First-principles data

Crystal & Symmetry & Case & Functional & Theoretical lowest direct bandgap [eV] & expt. \\
\hline
CuI$_4$Na$_3$ & #166 & pressurized to 1.5 GPa & HSEsol & 3.413 & - \\
RbMg4ScAs4 & P2/m & +2% biaxial strain in the (001) plane & PBE & 0.549 & - \\
ordered ZnSe$_{0.5}$Te$_{0.5}$ & #160 & -3% biaxial strain parallel to (0001), zero out-of-plane strain & HSE06@PBE & 1.346 & unstrained ZnSe0.5Te0.5 (alloy, F-43m): band gap 2.3 eV \\
rocksalt INa & - & - & PBE0 & 5.451 & band gap 5.9 eV (rock salt, mostly low-temperature values) \\
Ba2ZrTiO6 & Amm2 & - & GLLB-SC & 5.363 & - \\
ordered Hf$_{0.5}$Zr$_{0.5}$O$_2$ & #7 & uniaxial strain ε = +1% along [100] & PBE & 3.852 & - \\
NbO$_6$Pb$_2$Sc & #25 & ε = +1.6% along [010], all other strain components zero & r2SCAN & 2.772 & unstrained NbO6Pb2Sc (alloy, Pm-3m): band gap 3.2 eV (optical absorption edge) \\
ordered Si$_{0.5}$Ge$_{0.5}$ & #187 & - & PBE0 & 1.835 & - \\
Na2BiSbO6 & R3 & - & PBE+D3(BJ) & 1.547 & - \\
Al$_2$LuO$_6$Y & #44 & - & HSE06 & 6.164 & - \\
Cl$_6$InK$_3$ & #225 & - & HSE06@PBE & 5.106 & - \\
Al$_3$As$_2$Sb & #8 & using the Ga$_3$As$_2$Sb cell parameters & PBE0 & 2.050 & - \\